Calculated properties

We ran GFN1-xTB (tight binding) on TiW₄Se₁₀ (P-3m1, #164) and found that its density of states within about 0.4 eV of the Fermi level is 0.569 states/eV per atom. Experimentally, TlSe (I4/mcm) has a volume of 28.02 Å³/atom (diffraction). When tetragonal TlSe (I4/mcm) is calculated with BLYP, the volume is 34.4 Å³/atom. Measurements on SnSe2 (P-3m1) find a smallest direct gap of 1.62 eV (optical measurement). We ran hybrid DFT (HSE06) on SnSe2 (R-3m) and found that its theoretical smallest direct gap is 1.550 eV. When Cs₂MgSi (Cmcm, #63) is calculated with SOGGA, the mean electron mass is 0.39 m_e. When zircon ScVO₄ (-2.4% uniaxial deformation along [001]) is calculated with hybrid DFT (HSE06), the mean transverse strain is 0.770 %. When EuCo4P3 (P4/mmm) (+1% biaxial strain in the (001) plane) is calculated with hybrid DFT (HSE06), the volume is 13.7 Å³/atom. We ran hybrid DFT (HSE06) on Pb₅SnTe₆ (C2/m, #12) and found that its theoretical band gap is 0.91 eV. When Ag₈Li (P-3m1, #164) (with the lattice vectors of Ag₈Cu) is calculated with DFT-PBEsol, the theoretical band gap is 0.00 eV. We ran rMS-RPBEl on Au₂Al₃ (P-3m1, #164) and found that its volume is 17.8 Å³/atom. We ran optB88-vdW on Sr₂Cu₂SiGe₃ (Amm2, #38) and found that its volume is 21.4 Å³/atom. When C₁₀H₈N₂S₂ (P2₁/c, #14) (under 2 GPa pressure) is calculated with HSE06+D3, the longest distance from S to its first shell of neighbours is 1.734 Å and the change in volume is -11.85 %. When InGaSb₂ (P3m1, #156) is calculated with PET-OMat-S (machine-learned potential), the lowest optical phonon at the zone centre (negative if imaginary) is 31.67 cm⁻¹. We ran DFT-PBEsol on HfZrTaO₆ (Cmmm, #65) and found that its volume is 10.5 Å³/atom. When MgLiCuSnSTe3 (P1) is calculated with DFT-PBEsol, the volume is 27.8 Å³/atom. We ran HSE03 on NbMoCr2C2 (Pm) and found that its theoretical band gap is 0.00 eV. We ran DFT-PBEsol on Ba₂CaScTi₂O₉ (P-3m1, #164) and found that its volume is 12.7 Å³/atom. When ReWCr10 (P-1) is calculated with r2SCAN+rVV10, the density of states within about 0.4 eV of the Fermi level is 0.750 states/eV per atom. We ran SevenNet-l3i5 (machine-learned potential) on Pd4SnSb (P4mm) (remark: doubtful: the cell is unstable against strain in DFT) and found that its elastic constant C11 is 137.3 GPa, its elastic constant C12 is 105.2 GPa, its elastic constant C13 is 104.4 GPa, its elastic constant C33 is 210.9 GPa and its elastic constant C44 is -58.12 GPa. We ran DFT-PBEsol on AgBSi4N4 (P-43m) and found that its theoretical smallest direct gap is 1.149 eV. We ran DFT-PBEsol on BaMgO₂ (P4/nmm, #129) and found that its energy of formation is -2.70 eV/atom. As measured, In2O3 (cubic, Ia-3) has an electron mass of 0.3 m_e. We ran DFT (r2SCAN) on In₂O₃ (Cmc2₁, #36) and found that its mean electron mass is 0.29 m_e. We ran SevenNet-0 (machine-learned potential) on Rh₅Fe (P4/mmm, #123) and found that its elastic constant C44 is 111.0 GPa, its highest zone-centre vibration of the computed cell is 263.6 cm⁻¹, its Poisson's ratio (Hill average) is 0.349, its longitudinal speed of sound in a polycrystal is 4.781 km/s, its transverse speed of sound in a polycrystal is 2.300 km/s and its elastic Debye temperature is 320.4 K. When B2 CoAl is calculated with DFT-PBEsol (remark: without LO-TO splitting), the top optical phonon is 343 cm-1. We ran rev-vdW-DF2 on SbSe (Imm2, #44) (biaxial ε∥ = -1.5%, (010) plane) and found that its density of states within about 0.2 eV of the Fermi level is 0.092 states/eV per atom, its energy relative to the unstrained cell is 5.353 meV/atom and its mean in-plane stress, positive in tension is -1.977 GPa. When Ni₂CoCuIn₈ (P422, #89) is calculated with r2SCAN+rVV10, the density of states within about 0.4 eV of the Fermi level is 0.538 states/eV per atom. When CrPt₆As (P4/mmm, #123) is calculated with PET-OMat-S (machine-learned potential), the energy of formation is -0.13 eV/atom. When NiCo₂Pd (P3m1, #156) is calculated with DFT-PBEsol, the density is 10.11 g/cm³, the mean distance to the nearest neighbour is 2.446 Å, the lattice constant a is 2.560 Å, the lattice constant c is 8.187 Å and the mean distance from the Ni site to its 12 nearest neighbours is 2.547 Å. As measured, MnFe2Si (Fm-3m) has a volume of 10.92 Å³/atom (diffraction). We ran DFT-PBEsol on MnFe₂Si (P4/mmm, #123) and found that its volume is 10.6 Å³/atom. When CoPt2Cu2 (P-3m1) (+2.4% uniaxial strain along [0001]) is calculated with DFT (LDA) (remark: doubtful), the magnetocrystalline anisotropy (positive for an easy axis) is -0.018 meV/atom and the magnetocrystalline anisotropy per volume (positive for an easy axis) is -0.221 MJ/m³. We ran DFT (LDA) on Mg₆S₃SeTe₂ (Cm, #8) (remark: doubtful) and found that its hole mass (harmonic mean over directions) is 0.542 m_e. We ran LAK on WVS₂Se₂ (P3m1, #156) and found that its density of states within about 0.2 eV of the Fermi level is 0.553 states/eV per atom. In the lab, C4N5S3 (P-1) at ambient pressure shows a volume of 14.26 Å³/atom (293 K, diffraction). When C₄N₅S₃ (P-1, #2) (under 4 GPa pressure) is calculated with r2SCAN+D3(BJ)-ATM, the volume is 11.8 Å³/atom.